Task: estimate the PBEsol result for K2MgZrSe3S (space group C2/m) (C2/m order with 44% unlike pairs).
Answer: configurational energy (Pm ordering taken as zero) 7.960 meV per atom

Q: What does PBEsol+DMFT give for CrPt4PdP (space group P4/mmm)?
A: The largest long-lived d-shell local moment in the paramagnetic state is 3.882 Bohr magnetons and the maximum instantaneous local moment of a d shell is 4.049 Bohr magnetons.

Task: estimate the rVV10 result for C₂H₈MgN₂O₄S₂ (space group P2₁/c, No. 14) (remark: doubtful).
Answer: hole conductivity effective mass (directional harmonic mean) 3.138 m0

Task: estimate the PET-OMAD-S (machine-learned potential) result for C₄Ge₂Hf₃Pb₃ (space group Pmm2, No. 25) (remark: without LO-TO splitting).
Answer: maximum zone-center phonon frequency (no LO-TO splitting) 602 cm-1

As measured, unstrained HfRu (Pm-3m) has a volume of 16.90 Å³/atom (diffraction).
Q: What does PET-MAD-S 1.6 (machine-learned potential) give for B2 HfRu (space group Pm-3m) (-1.5% uniaxial strain along [111])?
A: The V/N is 16.9 Å³/atom.

Q: What does r2SCAN give for InNi₂U (space group Fm-3m, No. 225)?
A: The V/N is 16.5 Å³/atom.

Q: What does PBEsol give for F₂OSb₂Sr₂Ti₂ (space group I4/mmm, No. 139) (remark: without LO-TO splitting)?
A: The maximum zone-center phonon frequency (no LO-TO splitting) is 503 cm-1.

Q: What does r2SCAN give for As₄B₈N₃Sb (space group P3m1, No. 156) (remark: doubtful: the result may have an error that comes from the set-up or the analysis)?
A: The average distance from the B site to its first coordination shell is 1.922 Å.

Task: estimate the PBEsol result for a nanosheet of MoO₆W (biaxially strained in plane by -1%).
Answer: energy difference ΔE with respect to the unstrained lattice 3.024 meV per atom and avg. in-plane σ2D (tension > 0) -2.428 N/m

Q: What does LDA give for AuF₆Tc (space group R-3, No. 148) (remark: doubtful: it includes the strain energy of another functional's geometry)?
A: The enthalpy of formation is -1.72 eV per atom.

Q: What does r2SCAN+rVV10 give for CuF₃Tl (space group Pm-3m, No. 221)?
A: The mean density of states in a window of roughly ±0.2 eV centred on EF is 0.204 states/eV per atom, the spin polarization near EF is -100 % and the highest spin moment of any atom is 0.776 Bohr magnetons.

Q: What does PBEsol give for LaSSb (space group P4/nmm, No. 129) (remark: doubtful)?
A: The mean density of states in a window of roughly ±0.4 eV centred on EF is 0.126 states/eV per atom.